We ran HSE06 hybrid DFT on SrFeBi2O6 [R3] (+1% uniaxial strain along [0001]) and found that its calculated energy band gap is 0.4 eV.
Experimentally, unstrained Nb3Au (Pm-3n) has a band gap of 0 eV (a metal, no gap). When Nb3Au [Pm-3n] (+3% biaxial strain in the (111) plane, other dimensions held) is calculated with DFT (PBEsol), the calculated energy band gap is 0.0 eV.
We ran EV93 on RuO4 [C2/c, no. 15] (at 6 GPa) and found that its calculated energy band gap is 2.2 eV.
When FeMnSe3 [Cmc21] is calculated with r2SCAN meta-GGA, the calculated energy band gap is 0.0 eV.
We ran r²SCAN-L on Cu3CS4 [I-42m, no. 121] (+1% uniaxial strain along [001]) and found that its calculated energy band gap is 0.0 eV.
We ran DFT (PBEsol) on AlB4N5 [Imm2, no. 44] and found that its calculated energy band gap is 3.1 eV.
When ScIrRu2 [P4/mmm, no. 123] is calculated with DFT-LDA, the calculated energy band gap is 0.0 eV.
When LuSe2 [Pmmn, no. 59] (+1.5% uniaxial strain along [100]) is calculated with HSE06 hybrid DFT (remark: doubtful: the cells may differ in a second way, such as a distortion that only some of them made, so their differences needn't come from the stated change), the calculated energy band gap is 0.3 eV.